DFT results

Calculations on zirconium hafnium oxide (ZrHfO$_{4}$) (space group P4/mmm) with DFT (PBEsol) yield a volume per atom of 11 Å^3/atom.
With PET-OMat-S (machine-learned potential), we obtain for Cd$_{3}$Hg$_{2}$S$_{4}$Se (space group R3m) an isotropic shear modulus μ (Hill approximation) of 16.46 GPa, a Hill-averaged Young's modulus of 44.44 GPa, a c$_{11}$ of 76.50 GPa, a c$_{12}$ of 37.97 GPa, a c$_{13}$ of 33.01 GPa and a c$_{33}$ of 82.69 GPa.
Calculations on LiScSTe (space group Pmm2) ((001) in-plane biaxial strain of -2%) with DFT (PBE) yield an energy difference ΔE with respect to the unstrained lattice of 6.961 meV/atom and an average of the two in-plane principal stresses (tension taken as positive) of -2.508 GPa.
Calculations on hafnium titanium sulfide (HfTiS$_{4}$) (space group I4$_{1}$/amd) with DFT (PBEsol) (remark: without LO-TO splitting) yield a highest optical phonon frequency at Γ of 492 cm^-1.
With DFT (PBE), we obtain for In6Se7 (space group P21/m) (-1% uniaxial strain along [100]) an a of 9.523 Å, a length of lattice vector b of 4.152 Å, a cell length c of 18.15 Å, a calculated density of 5.848 g cm⁻³, an avg. NN distance r$_{NN}$ of 2.754 Å and a min. In–1NN distance of 2.678 Å. In the lab, In6Se7 (P21/m) shows a = 9.433, b = 4.068 Å (300 K, powder X-ray diffraction, on the paper's own axes).
With DFT (PBE), we obtain for WMoSe$_{2}$Te$_{2}$ (space group Pm) (+2% [100] uniaxial strain) a density of electronic states g(E) within roughly 0.4 eV on either side of the Fermi level of 0.329 states/eV per atom.
With mBJ, we obtain for NaOH (space group Pbcm) an average electron effective mass of 0.59 mₑ.
Calculations on Ru$_{9}$Pt intermetallic (space group P$\bar{6}$m2) (pressure: 3 GPa) with DFT (PBE) yield a calculated band gap of 0.0 eV.
With PET-OMAD-S (machine-learned potential), we obtain for gallium arsenide (GaAs) a Vickers hardness H$_{V}$ from an empirical formula of 5.666 GPa, a longitudinal sound velocity v$_{l}$ (polycrystalline) of 4.637 km s⁻¹, a speed of sound (shear waves, polycrystal) of 2.664 km s⁻¹ and a Debye temperature (elastic) of 311.1 K. In experiments on it, the microindentation hardness is 7.5 GPa, the longitudinal speed of sound is 5.24 km/s, the transverse speed of sound is 3.35 km/s (300 K) and the Debye temperature is 344 K (cubic).
Calculations on CoZnO2 (space group P3m1) (-2% biaxial strain in the (0001) plane) with DFT-LDA (remark: not the ground state) yield a calculated band gap of 0.0 eV.
Calculations on FePI (space group Pmn2$_{1}$) (at the lattice parameters of FeAsI) with SevenNet-0 (machine-learned potential) (remark: without LO-TO splitting) yield a highest optical phonon frequency at Γ of 337 cm^-1.
Calculations on spinel MgCr$_{2}$S$_{4}$ (pressure: 5 GPa) with CHGNet 0.3.0 (machine-learned potential) yield a volume per atom of 18 Å^3/atom.
Calculations on NiAl intermetallic (space group Amm2) (Pm before optimization) with PET-OMat-S (machine-learned potential) yield a formation energy per atom of -0.5 eV per atom. Experiment gives NiAl (B2, Pm-3m) a formation enthalpy of -120 kJ/mol, or -0.61 eV/atom.
Calculations on FeO (space group P42/mmc) with DFT (PBE) (remark: not the ground state) yield a density of electronic states g(E) within roughly 0.2 eV on either side of the Fermi level of 0.898 states/eV per atom, an average band velocity magnitude at E$_{F}$ of 1.745 10⁵ m/s, a spin polarisation in the vicinity of the Fermi level of -65.89 % and a highest spin magnetic moment among all atomic sites of 2.086 μB. Experiment gives FeO (Fm-3m) an ordered moment of 4.03 μB (for Fe, for the composition Fe₀.₉₉O, at 8 K, by neutron diffraction, on a powder).
With DFT (r2SCAN), we obtain for zirconium niobium silicide (ZrNbSi$_{2}$) (space group Pmmm) a formation energy per atom of -0.4 eV per atom.
Calculations on WMoN (space group I41md) (-1% uniaxial strain along [110]) with PET-MAD-S 1.6 (machine-learned potential) yield an energy difference ΔE with respect to the unstrained lattice of 1.052 meV/atom and a uniaxial stress (tension positive) of -2.962 GPa.
With DFT (PBEsol), we obtain for strontium calcium hafnium oxide (SrCaHf$_{2}$O$_{6}$) (space group Imm2) (remark: doubtful) a directionally averaged hole effective mass (harmonic mean) of 0.785 mₑ.
Calculations on calcium magnesium tantalum nitride (CaMgTa$_{2}$N$_{4}$) (space group I$\bar{4}$m2) (-2.25% biaxial strain parallel to (001), zero out-of-plane strain) with DFT (PBE) yield an avg. NN distance r$_{NN}$ of 2.172 Å, a min. Mg–1NN distance of 2.172 Å and a maximum distance from Mg to its first-shell neighbors of 2.301 Å.
With GFN1-xTB (tight binding), we obtain for B$_{2}$NP (space group P3m1) (pressure: 6 GPa) a density of electronic states g(E) within roughly 0.4 eV on either side of the Fermi level of 0.195 states/eV per atom.
Calculations on In$_{2}$NP (space group P3m1) with CHGNet 0.3.0 (machine-learned potential) yield a volume per atom of 21 Å^3/atom.
Calculations on Na2TiO3 (space group C2/c) (-0.5% uniaxial strain along [001]) with DFT (PBEsol) yield a volume per atom of 11 Å^3/atom.
With DFT (r2SCAN), we obtain for a 2D sheet of vanadium sulfide (VS$_{2}$) (isotropic in-plane strain of +2%) (remark: without LO-TO splitting) a highest optical phonon frequency at Γ of 428 cm^-1.
With DFT (PBEsol), we obtain for KBaTiNbO$_{6}$ (space group F$\bar{4}$3m) a formation energy per atom of -2.9 eV per atom.
Calculations on SnGeO$_{4}$ (space group Pmn2$_{1}$) (+1% [100] uniaxial strain) with DFT (PBEsol) yield a maximum distance from Sn to its first-shell neighbors of 2.075 Å and an average transverse strain of -0.341 %.
Calculations on niobium sulfide (Nb$_{2}$S$_{5}$) (space group I4/mmm) with MACE-MPA-0 (machine-learned potential) yield a B$_{0}$ of 49 GPa.
With PET-OMat-S (machine-learned potential), we obtain for AlInGa2S6 (space group R3) (-1.2% isotropic strain within the (0001) plane) a volume per atom of 19 Å^3/atom.
Calculations on In$_{2}$Ga$_{3}$B$_{3}$N$_{8}$ (space group Pm) with DFT (r2SCAN) yield a directionally averaged hole effective mass (harmonic mean) of 0.644 mₑ.
Calculations on scandium indium oxide (ScIn$_{3}$O$_{6}$) (space group R3) with DFT (PBEsol) (remark: doubtful) yield a directionally averaged hole effective mass (harmonic mean) of 1.942 mₑ.
Calculations on LaSbO4 (space group Cmc21) with SevenNet-l3i5 (machine-learned potential) yield a formation energy per atom of -2.4 eV per atom.
Calculations on HfZr (space group P-6m2) (-1.5% biaxial strain in the (0001) plane) with PET-OMat-S (machine-learned potential) yield a volume per atom of 22 Å^3/atom.
With DFT (PBEsol), we obtain for Ge$_{2}$N$_{2}$O (space group Cmc2$_{1}$) a calculated minimum direct band gap of 2.658 eV.
With PBE+rVV10L, we obtain for HfSSe (space group P3m1) (remark: doubtful: it includes the strain energy of another functional's geometry) a formation energy per atom of -1.5 eV per atom.